DFT results

HSE06 hybrid DFT predicts that the (110) surface of LiTaIrAl (F-43m) (19.4 Å film) has an electron work function of 3.81 eV.
DFT (PBEsol) gives the (110) face of Ni₂Nb₂GeSi (Pmc2₁) (9.8-Å-thick slab) an electron work function of 3.75 eV.
DFT (PBEsol) gives a (111) surface slab of Zn₂Pd₆B (thickness ≈ 9 Å, indices referred to the ordered cell, Ni substituted for the outermost Pd) an electron work function of 4.94 eV.
DFT (PBEsol) predicts that the (110) face of Ga₅Co₄Fe (P4/mmm) (8.0-Å-thick slab) has an electron work function of 4.84 eV.
DFT (PBEsol) gives the (110) surface of HfZrMoZn (P4mm) (11.9 Å film) an electron work function of 4.37 eV.
HSE06 hybrid DFT predicts that the (100) face of Pt₈Ge (I4/mmm) (4.1-Å-thick slab) has an electron work function of 5.08 eV.
HSE06 hybrid DFT predicts that the (110) surface of TiVMoCo (P4mm) (6.4 Å film) has an electron work function of 4.51 eV.
HSE06 hybrid DFT gives the (100) face of Ir₂HfSc (I4/mmm) (8.8-Å-thick slab) an electron work function of 4.28 eV.
DFT (PBEsol) predicts that the (100) face of Ga₂PdRhLa (P4/nmm) (6.5-Å-thick slab) has an electron work function of 3.87 eV.
DFT-LDA gives the (001) face of rock-salt InSe (Fm3̄m) (8.7-Å-thick slab) an electron work function of 4.65 eV. In the lab, InSe (R3m) shows a work function of 4.5 eV ((001) face, XPS secondary-electron cutoff).
BEEF-vdW gives the (101) face of CoTa₄P (P4/mcc) (5.7-Å-thick slab) an electron work function of 4.34 eV.
r2SCAN meta-GGA predicts that the (101̄0) face of Al₃CuNb₂ (P6₃/mmc) (8.8-Å-thick slab) has an electron work function of 4.22 eV.